Simulation summary

When inverse spinel Co₂SnO₄ (Imma, #74) is calculated with GGA-PBE (remark: not the ground state), the average volume per atom is 11.9 Å3/atom. We ran r2SCAN+rVV10 on ReNCl₄ (I4, #79) and found that its average volume per atom is 22.4 Å3/atom. We ran GGA-PBEsol on wurtzite SiC (-1% biaxial strain in the (0001) plane) and found that its average volume per atom is 10.2 Å3/atom. Measurements on unstrained SiC (P63mc) find a volume of 10.34 Å³/atom (diffraction). We ran MACE-MPA-0 (machine-learned potential) on Fe₂CoPd (Pmmm, #47) (-1% biaxial strain in the (010) plane) and found that its average volume per atom is 12.8 Å3/atom. We ran GGA-PBEsol on CuGaSn₂O₆ (R3, #146) and found that its average volume per atom is 11.4 Å3/atom. We ran GGA-PBE on Si₄Ge₃C (P-43m, #215) and found that its average volume per atom is 18.6 Å3/atom. We ran AM05 on wurtzite CdS (P63mc) and found that its average volume per atom is 25.1 Å3/atom. In experiments on it, the volume is 25.12 Å³/atom (diffraction). When ordered AgGaSe₀.₅Te₁.₅ (Pmm2, #25) (at 4.5 GPa) is calculated with GGA-PBEsol, the average volume per atom is 21.5 Å3/atom. We ran GGA-PBEsol on ordered In₀.₅Ga₀.₅Sb (P3m1, #156) and found that its average volume per atom is 31.5 Å3/atom. We ran MACE-MPA-0 (machine-learned potential) on BiSb₃Se₂Te₄ (Cm, #8) and found that its average volume per atom is 33.6 Å3/atom. When ScAs (P63/mmc) (started as wurtzite) is calculated with r²SCAN, the average volume per atom is 25.2 Å3/atom. As measured, ScAs (Fm-3m) has a volume of 20.39 Å³/atom (diffraction). We ran PET-OMAD-S+D3(BJ) (machine-learned potential) on ordered Cd₀.₅Hg₀.₅S₀.₅Se₀.₅ (P3m1, #156) and found that its average volume per atom is 25.9 Å3/atom. We ran r²SCAN on rock salt SnTe (Fm-3m, #225) and found that its average volume per atom is 32.4 Å3/atom. As measured, it has a volume of 31.45 Å³/atom (diffraction). We ran PBE+U on Ba₂GdHg₁₀Zn (Immm, #71) and found that its average volume per atom is 27.9 Å3/atom. We ran SevenNet-l3i5 (machine-learned potential) on Fe₄Co₃Pd (Im-3m, #229) and found that its average volume per atom is 12.5 Å3/atom. We ran r²SCAN on Si4GeSn3 (P2) and found that its average volume per atom is 25.5 Å3/atom. When NbW₂MoSi₈ (P2/m, #10) is calculated with PET-OMAD-S (machine-learned potential), the average volume per atom is 13.6 Å3/atom. When BiMnO₃ (R3m, #160) (-2% biaxial strain in the (11-20) plane) is calculated with PET-OMat-S (machine-learned potential), the average volume per atom is 13.0 Å3/atom. When Nb₃W₃Zn₄ (Amm2, #38) (-1.2% biaxial strain in the (010) plane) is calculated with GGA-PBE, the average volume per atom is 15.5 Å3/atom. When Sb₂O₃ (Fd-3m, #227) (+0.5% biaxial strain in the (001) plane) is calculated with r2SCAN+D3(BJ), the average volume per atom is 17.0 Å3/atom. As measured, unstrained Sb2O3 (Fd-3m) has a volume of 17.34 Å³/atom (diffraction). We ran revPBE+D3(BJ) on AuBiCl₄ (Cmmm, #65) (at 6 GPa) and found that its average volume per atom is 25.0 Å3/atom. When fcc Sb (Fm-3m, #225) is calculated with PBE+D3, the average volume per atom is 26.7 Å3/atom. When Sb (Fm-3m) is measured, the volume is 24.49 Å³/atom (diffraction). When AlBN₂ (P-6m2, #187) (at 2 GPa) is calculated with PBE+D3, the average volume per atom is 11.6 Å3/atom. When LaPd₂Ge₂ (I4/mmm, #139) (-3% uniaxial strain along [001]) is calculated with SevenNet-l3i5 (machine-learned potential), the average volume per atom is 19.8 Å3/atom.